First-principles data

When hexagonal Ti2GeN (space group P63/mmc) is calculated with rev-vdW-DF2, the volume per atom is 12.7 Å3/atom.
When CsIrTe2 (space group R-3m) (+0.75% uniaxial strain along [0001]) is calculated with DFT (PBEsol), the volume per atom is 30.0 Å3/atom.
We ran DFT (PBEsol) on EuGe2-type calcium disilicide and found that its volume per atom is 20.8 Å3/atom. In experiments on CaSi2 (P-3m1), the volume is 22.25 Å³/atom (diffraction).
When tetragonal Li2CdSnSe4 (space group I-42m) is calculated with DFT (r2SCAN), the volume per atom is 26.1 Å3/atom. Experimentally, Li2CdSnSe4 (Pna21) has a volume of 25.80 Å³/atom (293 K, diffraction).
When cubic IrPt (space group Pm-3m) is calculated with hybrid DFT (HSE06), the volume per atom is 14.9 Å3/atom.
When PbSnSSe (space group R3m) (-2% biaxial strain in the (0001) plane) is calculated with DFT (r2SCAN), the volume per atom is 26.4 Å3/atom.
We ran DFT (PBEsol) on monoclinic Au4AgIn (space group C2/m) (uniaxial [001] strain of +1.6%) and found that its volume per atom is 17.5 Å3/atom.
When rutile niobium dioxide (space group P42/mnm) is calculated with DFT (r2SCAN), the volume per atom is 11.8 Å3/atom. When NbO2 (I41/a) is measured, the volume is 11.68 Å³/atom (diffraction).
We ran r²SCAN+D3(BJ) on monoclinic MgMoO4 (magnesium molybdate) (space group C2/c) and found that its volume per atom is 11.1 Å3/atom. When MgMoO4 (C2/m) is measured, the volume is 13.23 Å³/atom (293 K, diffraction).
When tetragonal LaMo2Si2N (space group I4/mmm) is calculated with r²SCAN+D3(BJ), the volume per atom is 16.7 Å3/atom.
When PdNiGe (space group P4/nmm) is calculated with DFT-LDA, the volume per atom is 13.0 Å3/atom.
We ran vdW-DF2 on cubic Mg2NiIr (space group Fm-3m) and found that its volume per atom is 15.4 Å3/atom.
We ran DFT (PBEsol) on orthorhombic B4NAs3 (space group Amm2) and found that its volume per atom is 11.6 Å3/atom.
We ran DFT (PBEsol) on TaNbAsP (space group Pmm2) and found that its volume per atom is 16.3 Å3/atom.
We ran r²SCAN+rVV10 on Sn2O3 (space group C2/m) and found that its volume per atom is 15.6 Å3/atom.
We ran DFT (r2SCAN) on Cd2HgSe3 (space group P3m1) and found that its volume per atom is 29.1 Å3/atom.